Simulation summary

Experimentally, Nb3Au (Pm-3n) has a volume of 17.66 Å³/atom (diffraction). With PBEsol, we obtain for A15 Nb3Au an atomic volume of 17.3 Å3/atom.
With PET-OMat-S+D3(BJ) (machine-learned potential), we obtain for Hf2ZrS6 (space group R-3, no. 148) an atomic volume of 21.6 Å3/atom.
Calculations on Bi2SSeTe (space group R3m) (+1% biaxial strain in the (0001) plane) with PBE+D3(BJ) yield an a of 4.213 angstrom, a c-axis lattice parameter of 28.34 angstrom, a ρ of 7.510 g/cm³, a mean NN distance of 2.956 angstrom, a minimum first-shell distance around S of 2.973 angstrom and a distance from sulfur to the furthest atom in its first coordination sphere of 3.012 angstrom.
Calculations on Cd2ZnTe3 (space group Imm2, no. 44) (+1.5% uniaxial strain along [001]) with PBE yield a lowest zone-center optical phonon frequency (negative if imaginary) of 37.45 cm⁻¹.
With BLYP+D3, we obtain for ordered Mg0.25Zn0.75O (space group Pmm2, no. 25) (-1.5% biaxial strain in the (001) plane) (remark: doubtful) a directionally averaged hole effective mass (harmonic mean) of 0.627 m_e.
With PBE, we obtain for Fe3NiSb3As5 (space group Pm, no. 6) an a of 5.441 angstrom, a unit cell dimension b of 3.113 angstrom, a c-axis lattice parameter of 12.39 angstrom, a ρ of 7.647 g/cm³, a mean NN distance of 2.412 angstrom and a lattice parameter β (conventional cell) of 90.77 degrees.
With PBE+D3(BJ), we obtain for TiSnSe4 (space group P3m1, no. 156) (+2.25% uniaxial strain along [0001], other dimensions held) an elastic strain energy of 1.132 meV atom⁻¹ and a uniaxial normal stress (compression negative) of 0.750 GPa.
With PET-MAD-S 1.6 (machine-learned potential), we obtain for TaNbMoP3 (space group Amm2) (+2% uniaxial strain along [100]) an elastic strain energy of 5.719 meV atom⁻¹ and a uniaxial normal stress (compression negative) of 6.105 GPa.
Calculations on hexagonal-diamond Ge (space group P63/mmc) (+1% uniaxial strain along [11-20]) with LDA yield an elastic strain energy of 0.924 meV atom⁻¹ and a uniaxial normal stress (compression negative) of 1.365 GPa.
With PBE, we obtain for TaNb4N5 (space group P-6m2) (remark: doubtful: it includes the strain energy of another functional's geometry) a ΔEf of -1.16 eV atom⁻¹.
With PET-OMAD-S (machine-learned potential), we obtain for In3P2As (space group P3m1, no. 156) a G_VRH of 28.64 GPa, a polycrystalline Young's modulus (Hill) of 74.32 GPa, a c11 of 106.8 GPa, a c12 of 42.35 GPa, a c13 of 34.75 GPa and a c33 of 112.7 GPa.
Calculations on a sheet of Sn2S3Se with PBEsol yield a ΔEf of -0.40 eV atom⁻¹.
Calculations on ordered GaTe0.5Se0.5 (space group P-3m1, no. 164) (+0.75% uniaxial strain along [1-100]) with MACE-MPA-0+D3(BJ) (machine-learned potential) yield a lowest zone-center optical phonon frequency (negative if imaginary) of 22.52 cm⁻¹.
With Tersoff (force field), we obtain for GeSi2 (space group P3m1, no. 156) (-3% uniaxial strain along [0001], other dimensions held) a lowest zone-center optical phonon frequency (negative if imaginary) of 101.9 cm⁻¹.
When Si0.5Ge0.5 (alloy, amorphous) is measured, the optical gap is 1.43 eV (film, hydrogenated a-Si,Ge:H, about 50 at.% Ge, magnetron sputtered, Tauc plot). Calculations on wurtzite Si0.5Ge0.5 with PBEsol yield a calculated energy band gap of 0.35 eV.
When RuAl (Pm-3m) at ambient pressure is measured, the volume is 13.39 Å³/atom (diffraction). With LDA, we obtain for CsCl-type ruthenium monoaluminide (at 4 GPa) an atomic volume of 12.7 Å3/atom.
With MACE-MPA-0 (machine-learned potential), we obtain for IrPt3Ge2Si2 (space group Pm, no. 6) a G_VRH of 63.96 GPa, a polycrystalline Young's modulus (Hill) of 171.8 GPa, a νH of 0.343, a longitudinal sound speed in the polycrystalline material of 4.564 km s⁻¹, a transverse acoustic velocity vT in polycrystalline form of 2.229 km s⁻¹ and an elastic Debye temperature θD of 297.2 K.
Calculations on In3AlB2N6 (space group Cm) with PET-MAD-S 1.6 (machine-learned potential) yield a ΔEf of -0.33 eV atom⁻¹.
With PET-OMat-S (machine-learned potential), we obtain for Ba2Sn3 (space group Immm, no. 71) (+1.6% biaxial strain in the (010) plane, other dimensions held) an elastic strain energy of 4.254 meV atom⁻¹ and an average of the two in-plane principal stresses (tension taken as positive) of 1.111 GPa.
With SevenNet-l3i5 (machine-learned potential), we obtain for Cd5S2SeTe2 (space group I-4m2, no. 119) (-2.4% uniaxial strain along [001]) an atomic volume of 30.6 Å3/atom.
Calculations on SbVO4 (space group Cmmm, no. 65) with revPBE (remark: doubtful: it includes the strain energy of another functional's geometry) yield a ΔEf of -1.50 eV atom⁻¹.
With HSE06, we obtain for Mn3Fe3O8 (space group R-3m) (remark: not the ground state) a magnetic moment per atom of 2.00 μB per atom.
Calculations on CoNi2Fe (space group P4/mmm) with LDA yield a magnetic moment per atom of 1.38 μB per atom.
Calculations on GaAl2P2Sb (space group Imm2, no. 44) with PET-OMat-S (machine-learned potential) yield a ΔEf of -0.37 eV atom⁻¹.